First-principles data

monoclinic GaIn2As3 (C2/m, no. 12) was studied in hybrid DFT (HSE06) (remark: doubtful: it includes the strain energy of another functional's geometry), where its formation energy from the elements equals -0.07 eV atom⁻¹. monoclinic Mg2Ge2Se3Te3 (Cm, no. 8) was studied in r²SCAN+rVV10, where its formation energy from the elements equals -0.43 eV atom⁻¹. Within DFT (r2SCAN), Be2Mg3Se2Te3 (R3m) (-1% biaxial strain in the (0001) plane) is found to have a computed minimum direct band gap of 1.892 eV. tetragonal Al3Ru2 (I4/mmm, no. 139) (+1.5% uniaxial deformation along [100], cell otherwise fixed) was studied in WC, where its computed bandgap equals 0.00 eV. Within hybrid DFT (HSE06), hexagonal ZnSe (P6_3mc, no. 186) (-0.8% [11-20] uniaxial strain) is found to have a computed bandgap of 2.49 eV. As measured, unstrained ZnSe (phase not stated) has a band gap of 2.82 eV (direct (Γ), extrapolated to 0 K). trigonal TiZr2S2Se4 (P3m1, no. 156) was studied in HSE06+D3(BJ), where its computed bandgap equals 0.54 eV. Within PET-OMat-S (machine-learned potential), orthorhombic NbTi5 (Amm2, no. 38) is found to have a formation energy from the elements of 0.05 eV atom⁻¹. Within DD-RSH-CAM, spinel Si3N4 (-1.5% (111) biaxial strain) is found to have a computed minimum direct band gap of 5.485 eV and a median of the energy distribution of optical transitions of 12.94 eV. Experimentally, unstrained Si3N4 (Fd-3m) has a band gap of 5.05 eV. cubic Co4FeZr (F-43m, no. 216) (-1.2% (001) biaxial strain) was studied in GAM, where its mean density of states in a window of roughly ±0.2 eV centred on EF equals 1.075 states/eV per atom, its degree of spin polarisation around EF equals -65.69 % and its highest spin moment of any atom equals 2.937 Bohr magnetons. tetragonal AgAuSc (P4/mmm, no. 123) was studied in LAK, where its mean density of states in a window of roughly ±0.2 eV centred on EF equals 0.395 states/eV per atom. orthorhombic BTe (Fmm2, no. 42) (+2.25% shear deformation between [010] and [100]) was studied in hybrid DFT (HSE06), where its computed bandgap equals 1.99 eV. hexagonal BiPdHf (P-62m, no. 189) was studied in hybrid DFT (HSE06) (remark: doubtful: it includes the strain energy of another functional's geometry), where its formation energy from the elements equals -0.35 eV atom⁻¹. Within SevenNet-l3i5+D3(BJ) (machine-learned potential), rhombohedral Pb2ScNaO6 (R3, no. 146) (remark: without LO-TO splitting) is found to have a highest optical phonon frequency at Γ of 579 1/cm. Within r²SCAN+SOC, trigonal Hf3Y2N4 (P-3m1, no. 164) is found to have a mean density of states in a window of roughly ±0.2 eV centred on EF of 0.263 states/eV per atom. Nb4Re (I4/m) was studied in PET-OMat-S (machine-learned potential), where its wavenumber of the lowest-lying optical phonon at the Brillouin zone centre (negative if imaginary) equals 136.9 1/cm. Within sX-LDA, CsKLaBiS4 (P2/m) is found to have a computed minimum direct band gap of 2.494 eV. monoclinic Al5Cu4Rh (C2/m, no. 12) was studied in DFT (r2SCAN), where its mean density of states in a window of roughly ±0.2 eV centred on EF equals 0.261 states/eV per atom. Within hybrid DFT (HSE06), rhombohedral Al2CdO4 (R3m, no. 160) (remark: doubtful: the cell is unstable against strain in DFT) is found to have an elastic tensor component C11 of 297.2 GPa, an elastic tensor component C12 of 139.5 GPa, an elastic tensor component C13 of 119.1 GPa, an elastic tensor component C33 of 345.7 GPa and an elastic tensor component C44 of -29.25 GPa. Within hybrid DFT (HSE06), rhombohedral AlB3As4 (R3m, no. 160) is found to have a computed bandgap of 0.75 eV. Within HISS, triclinic C12H16Cl4N2O6Pt (P-1, no. 2) (at a pressure of 2 GPa) is found to have an average electron effective mass of 1.71 m_e. Within DFT (r2SCAN), rhombohedral SnAu2Sb2 (R-3m, no. 166) ((0001) in-plane biaxial strain of +3%, no out-of-plane cell relaxation) is found to have a computed bandgap of 0.00 eV. monoclinic Nb2As2P (Cm, no. 8) (cell parameters taken from Mo2As2P) was studied in r²SCAN+SOC, where its mean density of states in a window of roughly ±0.2 eV centred on EF equals 0.601 states/eV per atom. Within hybrid DFT (HSE06), tetragonal AlScMgTe4 (I-4, no. 82) (+1% uniaxial deformation along [110], cell otherwise fixed) (remark: doubtful) is found to have a mh* (harmonic average over directions) of 0.920 m_e. Ru2IrCo3Ni2 (Pmmm) was studied in DFT (LDA), where its net spin moment equals 0.59 μB/atom.